Simulation summary

formula  symmetry  system  functional  remark  result  expt.
PtNiSi  F-43m  -  DFT (PBE)  -  bulk modulus B 188 GPa  -
O3SiZn  C2/m  +1% axial strain in the [010] direction  PET-MAD-S 1.6+D3(BJ) (machine-learned potential)  -  average volume per atom 9.4 A^3/atom  unstrained O3SiZn (C2/c): volume = 11.05 Å³/atom (diffraction)
YGaAlN3  P3m1  -  PET-OMat-S (machine-learned potential)  -  average volume per atom 13.5 A^3/atom  -
barium manganese cobalt oxide Ba2MnCoO6  P4/mmm  -  SevenNet-0 (machine-learned potential)  -  lowest zone-centre optic mode frequency (negative when imaginary) -106.3 1/cm  -
gamma'-CMo  P63/mmc  -  LDA (VWN)  doubtful  Fermi-level density of states 0.347 states/eV per atom  -
manganese oxide Mn4O5  Cmcm  -  DFT (PBEsol)  not the ground state  magnetic moment per atom 1.93 μB/atom  -
SnGe6Si  R3m  -1% biaxial strain in the (11-20) plane  DFT (PBEsol)  -  mean density of states in a window of roughly ±0.2 eV centred on E_F 0.028 states/eV per atom; E_strain 2.377 meV atom⁻¹; mean in-plane stress (negative in compression) -1.494 GPa  -
awaruite (FeNi3)  -  -  WC  -  magnetic moment per atom 1.18 μB/atom  saturation moment per atom = 1.183 μB (magnetic induction)
CHf8N3  C222  under 4 GPa pressure  PET-MAD-S 1.6 (machine-learned potential)  -  average volume per atom 15.3 A^3/atom  -
alpha-NaOH  Cmcm  started as P21/m  SevenNet-l3i5+D3(BJ) (machine-learned potential)  -  total energy with respect to the Cmcm structure 0.00 meV atom⁻¹  -
La2O2Te  I4/mmm  at the lattice parameters of Gd2O2Te  SevenNet-l3i5+D3(BJ) (machine-learned potential)  -  lowest zone-centre optic mode frequency (negative when imaginary) 107.0 1/cm  -
Zr10AlPb6Sn  P-31m  -  DFT (PBEsol)  -  formation energy from the elements -0.46 eV per atom  -
yttrium scandium nitride YSc2N3  P-3m1  -  DFT-LDA  without LO-TO splitting  top zone-centre optical mode 627 1/cm  -
ZrGeSiN4  Cm  -  r2SCAN meta-GGA  -  average volume per atom 11.1 A^3/atom  -
ordered LaI1.5Br1.5  P-6  -  DFT-LDA  -  hole effective mass (harmonic mean over directions) 0.669 mₑ  -
ordered Sn0.75Ge0.25O2  Immm  -1.5% axial strain in the [010] direction  DFT (PBE)  -  a-axis lattice constant 6.355 Å; b lattice parameter 6.610 Å; unit-cell edge length c 6.716 Å; calculated density 6.554 g/cm^3; average distance from each atom to its closest neighbor 1.982 Å; shortest Sn nearest-neighbour distance 2.009 Å  -
C15 Ir2Y  -  (001)-plane biaxial strain: -1%  DFT (PBEsol)  -  lowest zone-centre optic mode frequency (negative when imaginary) 54.21 1/cm  -
barium titanium tin oxide Ba2TiSnO6  P4/mmm  +1.2% axial strain in the [001] direction  r2SCAN meta-GGA  -  CBM effective mass 0.39 mₑ  -
ordered InSe0.5S0.5  -  atomically thin sheet, ε_biax = +2% in plane  DFT (PBE)  doubtful  CBM depth below vacuum 4.91 eV  -
copper gallium aluminum selenide Cu2GaAlSe4  I-4  -  rSCAN  doubtful: it includes the strain energy of another functional's geometry  formation energy from the elements -0.67 eV per atom  -
Ca3ZnS4  Pm-3m  -  DFT (PBEsol)  without LO-TO splitting  top zone-centre optical mode 295 1/cm  -
La-Bi compound LaBi  Fm-3m  -  DFT (PBE)  -  mean Fermi velocity ⟨v_F⟩ 5.349 10⁵ m/s  -
scandium indium bismuth oxide ScInBi2O6  R3  -  DFT (PBE)  -  calculated density 7.686 g/cm^3; average distance from each atom to its closest neighbor 2.153 Å; a-axis lattice constant 5.841 Å; unit-cell edge length c 14.78 Å; average nearest-neighbor distance at the 6-coordinate Bi site 2.420 Å  -
strontium lead titanium oxide SrPbTi2O6  P4/mmm  (001)-plane biaxial strain: +1.5%  r2SCAN meta-GGA  -  perpendicular strain ε_⊥ along the (001) normal -1.013 %  -
AgLiP2S6  C2  (010)-plane biaxial strain: -1.5%  HSE06@PBE  -  calculated bandgap 2.33 eV  -
C14 ScFe2  P63/mmc  +1% biaxial strain in the (0001) plane  DFT (PBEsol)  -  mean density of states in a window of roughly ±0.4 eV centred on E_F 0.943 states/eV per atom; spin polarisation near the Fermi level 5.69 %; maximum spin magnetic moment on a single atom 1.567 μB; E_strain 2.150 meV atom⁻¹; mean in-plane stress (negative in compression) 2.801 GPa  -
hcp Fe  P63/mmc  -3% uniaxial strain along [11-20]  PET-OMAD-S (machine-learned potential)  -  lowest zone-centre optic mode frequency (negative when imaginary) 243.8 1/cm  -
cobalt nickel silicide Co3Ni2Si10  C2/m  (001)-plane biaxial strain: -1.2%  GFN1-xTB (tight binding)  -  E_strain 1.750 meV atom⁻¹; mean in-plane stress (negative in compression) -1.622 GPa  -
C2HfNZr2  P3m1  -  PET-OMAD-S (machine-learned potential)  without LO-TO splitting  top zone-centre optical mode 643 1/cm  -
Cd3ZnTe2Se2  Amm2  -2.4% uniaxial strain along [001]  r2SCAN meta-GGA  -  longest Cd–neighbour distance in the first coordination sphere 2.806 Å; mean transverse normal strain 0.968 %  -
ReSTe  F-43m  (001)-plane biaxial strain: +0.75%  DFT (PBE)  -  calculated density 8.630 g/cm^3; average distance from each atom to its closest neighbor 2.508 Å; shortest Te nearest-neighbour distance 2.829 Å; longest Te–neighbour distance in the first coordination sphere 2.841 Å; perpendicular strain ε_⊥ along the (001) normal -0.629 %  -
GeO4Zr  Pmn21  -  rigid-ion Morse (force field)  -  lowest zone-centre optic mode frequency (negative when imaginary) 95.58 1/cm  -